Simulation summary

With DFT-PBEsol, we obtain for SnSi₁₁ [C222, no. 21] a mean atomic volume of 16.0 Å^3/atom. With DFT-PBE, we obtain for titanium monosilicide (TiSi) [Cmmm, no. 65] (uniaxial [001] strain of +1%) a mean density of states in a window of roughly ±0.2 eV centred on EF of 0.587 states/eV per atom, an energy difference ΔE with respect to the unstrained lattice of 0.729 meV per atom and a uniaxial stress (tension positive) of 1.443 GPa. With DFT-r2SCAN, we obtain for a sheet of SnSb2Te4 (+3% biaxial strain in its plane) (remark: doubtful: the k-points may have missed a band edge, or a crossing of bands) an ionization energy of 5.25 eV. With PW91, we obtain for Sc₂O₂Te [I4/mmm, no. 139] (remark: doubtful: it includes the strain energy of another functional's geometry) a ΔEf of -2.78 eV/atom. Calculations on Pb₂HfTiO₆ [Fm3̄m, no. 225] (ε_biax = +0.75% in the (001) plane) with DFT-PBEsol yield an energy difference ΔE with respect to the unstrained lattice of 1.448 meV per atom and a mean in-plane normal stress in the tension-positive convention of 2.661 GPa. With DFT-PBE, we obtain for aluminium arsenide (AlAs) (uniaxial [001] strain of +4.5%) a mean atomic volume of 24.0 Å^3/atom. Measurements on unstrained AlAs (F-43m) find a volume of 22.67 Å³/atom (diffraction). With PBE+U, we obtain for Mn2Tc2O7 [I41/amd] a net spin moment of 0.00 μB per atom. Calculations on Al₆P₅As [R3, no. 146] (same cell size and shape as Ga₆P₅As) with HSE06@PBE yield a calculated direct band gap of 3.023 eV. Calculations on fcc cobalt metal with DFT-PBEsol yield a net spin moment of 1.58 μB per atom. When it is measured, the saturation moment per atom is 1.7 μB (close-packed cubic). With rSCAN, we obtain for PtNiSi [F4̄3m, no. 216] (pressure: 10 GPa) a mean density of states in a window of roughly ±0.2 eV centred on EF of 0.535 states/eV per atom and an average band velocity magnitude at EF of 7.511 10⁵ m/s. With r2SCAN+rVV10, we obtain for Si₄CSn₃ [Pm, no. 6] (remark: doubtful: the k-mesh, or the interpolation on it, may be too coarse) a mean density of states in a window of roughly ±0.2 eV centred on EF of 0.185 states/eV per atom. With PBE+D3(BJ), we obtain for Ge₉Sn₂Si [Cm, no. 8] a mean density of states in a window of roughly ±0.4 eV centred on EF of 0.046 states/eV per atom. With DFT (LDA), we obtain for PbBi₄Te₇ [P3̄m1, no. 164] (remark: doubtful: it includes the strain energy of another functional's geometry) a ΔEf of -0.26 eV/atom. Experiment gives it a formation enthalpy of -253 kJ/mol, or -0.2185 eV/atom (298 K). Calculations on PbSrHfNbO₆ [F4̄3m, no. 216] with WC yield a calculated bandgap of 0.00 eV. Calculations on zinc monoselenide (ZnSe) [P6₃mc, no. 186] (same cell size and shape as ZnS) with MACE-MPA-0 (machine-learned potential) yield a B0 of 111 GPa. In the lab, unstrained ZnSe (zincblende, F-43m) shows a bulk modulus of 62.4 GPa. Calculations on scandium monotelluride (ScTe) [P6₃/mmc, no. 194] (initial space group P63/mmc) with DFT-PBEsol yield a ΔEf of -1.22 eV/atom. Calculations on TbNiGe [Pnma, no. 62] with DFT-PBE yield a ΔEf of -0.79 eV/atom. Calculations on Nb₃MoSe₆Te₂ [Pm, no. 6] with rev-vdW-DF2 yield an average nearest-neighbor distance at the 6-coordinate Nb site of 2.647 Å. With PET-OMAD-S (machine-learned potential), we obtain for In3Ga5Sb8 [Pm] (-0.5% uniaxial strain along [001]) a mean atomic volume of 30.7 Å^3/atom. Calculations on thorium diantimonide (ThSb₂) [P4/nmm, no. 129] (ε_biax = +0.75% in the (110) plane) with DFT-PBEsol yield a mean atomic volume of 28.9 Å^3/atom. In the lab, unstrained ThSb2 (P4/nmm) shows a volume of 28.97 Å³/atom (diffraction). With DFT-PBEsol, we obtain for aluminium nitride (AlN) a B0 of 202 GPa. Experiment gives it a bulk modulus of 194 GPa (4-coordinated). Calculations on hexagonal ferrous telluride with DFT-HSE06 (remark: doubtful) yield a calculated bandgap of 0.00 eV. Calculations on cubic strontium nickel tungstate with DFT-r2SCAN yield a maximum local spin moment of 1.688 μB. As measured, Sr2NiWO6 (tetragonal B-site ordered double perovskite, I4/m) has an ordered moment of 1.9 μB (for Ni, 1.5 K, neutron powder diffraction). Calculations on a sheet of W2MoS3Se3 with GLLB-SC yield an electron band mass of 0.41 m_0.